Calculated properties

formula & space group & functional & a [angstrom] & cell length c [angstrom] & experiment \\
\hline
hexagonal Ba2NiSi3 & P-62m, #189 & r2SCAN & 11.43 & 3.890 & a = 11.392, c = 3.938 Å (293 K) \\